According to GW (G0W0 from r2SCAN), Sr2Ti7O16 (R-3) has a calculated E_g of 4.16 eV.

At the DFT-HSE06 level, Sr₂RhHfO₆ (No. 12) shows a calculated E_g of 0.54 eV.

At the DFT-HSE06 level, BaLa₂Se₄ (No. 62) shows a calculated E_g of 2.21 eV.

At the DFT-HSE06 level, Cu₃AuS₂ (No. 166) shows a calculated E_g of 2.67 eV.

According to DFT-HSE06, KCa(CO3)2 (C2/c) has a calculated E_g of 0.00 eV.

According to DFT-HSE06, NiPt (No. 129) has a calculated E_g of 0.00 eV. When Pt0.5Ni0.5 (alloy, disordered fcc, Fm-3m) is measured, the band gap is 0 eV (a metal, no gap).

According to r2SCAN+rVV10, Na₂ZnHf₂Se₆ (No. 12) has a calculated E_g of 1.33 eV.

According to r2SCAN+rVV10, Rb₂NiVS₄ (No. 70) has a calculated E_g of 0.38 eV.

According to r2SCAN+U, La4FeO8 (Cmmm) has a calculated E_g of 2.38 eV.

At the DFT-HSE06 level, Fr3MoF8 (I-42m) shows a calculated E_g of 3.63 eV.

At the DFT-HSE06 level, Ca₃Ta₂O₈ (No. 88) shows a calculated E_g of 5.86 eV.

At the DFT-HSE06 level, La₃CoGe₃ (No. 12) shows a calculated E_g of 0.00 eV.

At the DFT-HSE06 level, PtVS₂ (No. 194) shows a calculated E_g of 0.00 eV.

At the DFT-HSE06 level, C₅H₅ClN₂ (No. 14) shows a calculated E_g of 3.82 eV.

According to DFT-HSE06, Au₉InSn₂ (No. 2) has a calculated E_g of 0.00 eV.

According to r2SCAN+rVV10, Tl3CeCl7 (Cm) has a calculated E_g of 1.03 eV.

At the DFT-HSE06 level, RbCaAlS₃ (No. 63) shows a calculated E_g of 3.62 eV.

According to DFT-HSE06, Cs₂RbScF₆ (No. 87) has a calculated E_g of 8.80 eV.

At the DFT-HSE06 level, K₂NaIrO₄ (No. 82) shows a calculated E_g of 1.41 eV.

According to GW (G0W0 from r2SCAN), β-GaAlO₃ has a calculated E_g of 6.20 eV. In experiments on GaAlO3 (alloy, R-3c), the band gap is 6.45 eV (film, XPS energy-loss onset).

At the DFT-HSE06 level, ZnIn₂Po₄ (No. 82) shows a calculated E_g of 0.60 eV.

At the DFT-HSE06 level, MgPt₃Si₂ (No. 12) shows a calculated E_g of 0.00 eV.

According to r2SCAN+rVV10, Fr₃H₂F (No. 71) has a calculated E_g of 2.72 eV.

At the DFT-HSE06 level, PdNb3S6 (P6322) shows a calculated E_g of 0.00 eV.